DFT-r2SCAN run on W₂RuPt (P4/mmm) finished: bulk modulus K = 329 GPa
DFT-PBEsol run on CaCo₂Si₂ (I4/mmm), +3% uniaxial strain along [110], other dimensions held finished: density of electronic states g(E) within roughly 0.2 eV on either side of the Fermi level = 0.497 states/eV per atom, strain energy per atom = 10.45 meV atom⁻¹, σ (uniaxial, tension positive) = 7.194 GPa
DFT-r2SCAN run on Cu2HgTiTe4 (I-42m) finished: volume = 28.9 Å3/atom
DFT-PBEsol run on RbLi₂SeCl (I4mm) finished: E_form = -1.49 eV/atom
HSEsol run on ZnLi₃ (Pm-3m), on the lattice of ZnAg3 finished: computed VBM–CBM gap = 0.00 eV
sX-LDA run on r-BN, +2% uniaxial strain along [11-20], other dimensions held finished: computed VBM–CBM gap = 4.90 eV; vs experiment: unstrained BN (3-layer polytype, R3m): optical gap = 5.95 eV (8 K, micro-photoluminescence)
LAK run on Ba₃Bi₂Se₆ (R-3m) finished: orientationally averaged effective hole mass (harmonic average) = 0.623 m_e
DFT-PBEsol run on Ag₂MgSnCl₆ (R3) finished: computed VBM–CBM gap = 2.84 eV
DFT-r2SCAN run on Cd₃TeS₂ (C2) (remark: without LO-TO splitting) finished: maximum zone-center phonon frequency (no LO-TO splitting) = 300 cm^-1
DFT (LDA) run on MoPd₂ (I4/mmm), on the lattice of TaPd2 finished: density of electronic states g(E) within roughly 0.2 eV on either side of the Fermi level = 0.971 states/eV per atom, mean carrier speed at the Fermi energy = 1.886 10⁵ m/s
DFT-r2SCAN run on MgZn3S2Se2 (R-3m) finished: E_form = -0.85 eV/atom
DFT-HSE06 run on Ca₂Al₂In (Immm) finished: computed VBM–CBM gap = 0.00 eV
DFT (LDA) run on GdSnS (P4/nmm) finished: density of electronic states g(E) within roughly 0.2 eV on either side of the Fermi level = 0.478 states/eV per atom, electron spin polarization in an energy window around E_F = -9.85 %, largest single-site spin moment (m_max) = 6.851 μB
MS-B86bl run on orthorhombic IrSi finished: density of electronic states g(E) within roughly 0.4 eV on either side of the Fermi level = 0.396 states/eV per atom
optPBE-vdW run on SnSi₇ (R3), +4.5% biaxial strain in the (0001) plane, other dimensions held finished: strain energy per atom = 38.56 meV atom⁻¹, average in-plane normal stress (+ tensile, − compressive) = 6.105 GPa
SCAN+rVV10 run on Ca3PBr3 (Pm-3m) finished: E_form = -2.14 eV/atom
DFT-r2SCAN run on Ti₄NO (P2/m), on the lattice of Ti4CO finished: density of electronic states g(E) within roughly 0.2 eV on either side of the Fermi level = 0.549 states/eV per atom
DFT-r2SCAN run on CoCuSn2 (P-3m1) finished: computed VBM–CBM gap = 0.00 eV
PET-OMAD-S (machine-learned potential) run on wurtzite BeO (P6₃mc) finished: volume = 6.9 Å3/atom; vs experiment: volume = 6.90 Å³/atom (diffraction)
MACE-MPA-0 (machine-learned potential) run on Cr3Si-type Mo₃Pt finished: E_form = -0.13 eV/atom
DFT-PBEsol run on Ta₂Si₃C₅ (P3m1), -2.25% uniaxial strain along [0001] finished: frequency of the lowest Γ-point optical mode (negative values denote imaginary frequencies) = 59.90 cm^-1
DFT-r2SCAN run on BAl3PSb3 (R3m) (remark: without LO-TO splitting) finished: maximum zone-center phonon frequency (no LO-TO splitting) = 591 cm^-1
DFT-r2SCAN run on GaAlN₂ (R3m), -0.5% uniaxial strain along [11-20] finished: unit-cell edge length a = 3.138 Å, unit cell dimension c = 15.38 Å, crystallographic density D_x = 4.754 g cm⁻³, ⟨d_NN⟩ = 1.900 Å, shortest N–neighbor distance in the first coordination shell = 1.882 Å, maximum first-shell bond length around nitrogen = 1.961 Å
DFT-r2SCAN run on kesterite Cu₂ZnGeTe₄, +2% uniaxial strain along [100] finished: volume = 27.3 Å3/atom
BLYP run on LaCdZnAl₂ (I-4m2) finished: volume = 23.2 Å3/atom
DFT (LDA) run on CaAg₃Si₂ (Cmmm) finished: E_form = -0.18 eV/atom
DFT-HSE06 run on CaLaPt₂Zn₂ (P-3m1) finished: elastic modulus C44 = 23.00 GPa, VRH Poisson's ratio = 0.413, polycrystalline longitudinal sound velocity = 3.116 km/s, transverse wave speed c_T in a polycrystalline solid = 1.200 km/s, Debye temperature from elastic constants = 145.3 K
DFT-PBEsol run on RbCsZn₂P₂ (P-3m1) finished: Debye temperature from elastic constants = 276.0 K
SevenNet-0+D3(BJ) (machine-learned potential) run on Rb2LiTlI4 (P2/m) finished: Hill shear modulus = 5.78 GPa, modulus of elasticity (Hill average) = 14.83 GPa, VRH Poisson's ratio = 0.282, polycrystalline longitudinal sound velocity = 2.062 km/s, transverse wave speed c_T in a polycrystalline solid = 1.137 km/s, Debye temperature from elastic constants = 109.2 K
DFT-PBEsol run on Li₂SiSe₃ (Imm2) finished: orientationally averaged effective hole mass (harmonic average) = 0.824 m_e
AM05 run on LuAlSi2O7 (C2) finished: m_e* = 0.46 m_e
DFT-PBEsol run on Pd₈SnGe (C2/m) finished: density of electronic states g(E) within roughly 0.2 eV on either side of the Fermi level = 0.464 states/eV per atom